Simulation summary

- D022 niobium trialuminide, +2% isotropic strain within the (110) plane: revTPSS volume per atom 16.3 A^3/atom
- C7H9NO6S (P-1), under an applied pressure of 1 GPa: rVV10 volume per atom 9.0 A^3/atom [experiment: C7H9NO6S (P-1) at ambient pressure: volume 9.66 Å³/atom (293 K, diffraction)]
- Nb3Ta2Mo2 (R-3m): r2SCAN+SOC volume per atom 17.2 A^3/atom
- Cu5Nb3Ti2 (P4/mmm): HSE volume per atom 14.6 A^3/atom
- HfScNO2 (Imma), under an applied pressure of 2.5 GPa: GGA-PBEsol volume per atom 11.8 A^3/atom
- Cu2Ag2Pt3 (C2/m): MACE-MPA-0 (machine-learned potential) volume per atom 15.3 A^3/atom
- CuCo2NbTi (Ama2): r2SCAN+rVV10 volume per atom 13.3 A^3/atom
- PbCd3S4 (Pm-3m): GGA-PBEsol volume per atom 21.2 A^3/atom
- OsNaCsO4 (I-4), uniaxial strain ∥ [001]: +2%: GGA-PBEsol volume per atom 23.2 A^3/atom
- C10H10O4Te2 (P-1), under an applied pressure of 1 GPa: MACE-MPA-0+D3(BJ) (machine-learned potential) volume per atom 11.2 A^3/atom
- Al2Ga5Sb7 (I-4m2), uniaxial strain ∥ [001]: +2.4%: r²SCAN volume per atom 29.3 A^3/atom
- Pd5FeV2 (P-4m2): MACE-MPA-0 (machine-learned potential) volume per atom 14.4 A^3/atom
- NiPd2Si4 (C2/m), uniaxial strain ∥ [100]: -1.6%: MACE-MPA-0 (machine-learned potential) volume per atom 14.9 A^3/atom
- BaBiO3 (Pm-3m): GGA-PBEsol volume per atom 16.5 A^3/atom [experiment: BaBiO3 (C2/m): volume 16.35 Å³/atom (diffraction)]
- Pb2MgWO6 (PMW) (P21/c): SevenNet-l3i5 (machine-learned potential) volume per atom 13.2 A^3/atom [experiment: Pb2MgWO6 (Pnma): volume 12.90 Å³/atom (diffraction)]
- RhCoAs2 (Pmc21): r²SCAN volume per atom 14.4 A^3/atom
- SrSnS3 (Pm-3m), at 12 GPa: SevenNet-0 (machine-learned potential) volume per atom 22.0 A^3/atom
- Fe2La3O3P2 (I4/mmm): r²SCAN volume per atom 15.1 A^3/atom
- La3B2C2O2 (C2/m): r²SCAN volume per atom 14.9 A^3/atom
- CuCd6 (R-3): HSE volume per atom 20.9 A^3/atom
- GaIn3As3Sb (Amm2): r²SCAN volume per atom 28.6 A^3/atom
- B19 PtV, under an applied pressure of 2.5 GPa: r²SCAN volume per atom 13.9 A^3/atom [experiment: PtV (P4/mmm) at ambient pressure: volume 14.08 Å³/atom (diffraction)]
- cubic potassium metatantalate, starting from the Pm-3m structure: HSE volume per atom 12.7 A^3/atom [experiment: volume 12.69 Å³/atom (298 K, diffraction)]
- GaCu2PtSc4 (R-3m): PET-OMat-S (machine-learned potential) volume per atom 17.9 A^3/atom
- In5N2P2Sb (R3m), at 1 GPa: SevenNet-l3i5+D3(BJ) (machine-learned potential) volume per atom 22.1 A^3/atom
- AgMg2F5 (Cmcm): PBE0-1/3 volume per atom 12.5 A^3/atom
- HfSn3S7Se (R3m): MACE-MPA-0 (machine-learned potential) volume per atom 24.5 A^3/atom
- HfTiZr2O2 (P1), at 6 GPa: HSE volume per atom 14.3 A^3/atom
- Ta3Si4Ge2 (C2): GGA-PBEsol volume per atom 14.9 A^3/atom
- CoPtCuAl3 (Pmm2): GGA-PBEsol volume per atom 15.9 A^3/atom
- half-Heusler NiYSb, +0.8% isotropic strain within the (001) plane: SCAN volume per atom 21.0 A^3/atom [experiment: unstrained NiYSb (F-43m): volume 20.96 Å³/atom (diffraction)]
- SnNb2Ba3O9 (P-3m1), -2% isotropic strain within the (10-10) plane: r²SCAN volume per atom 13.6 A^3/atom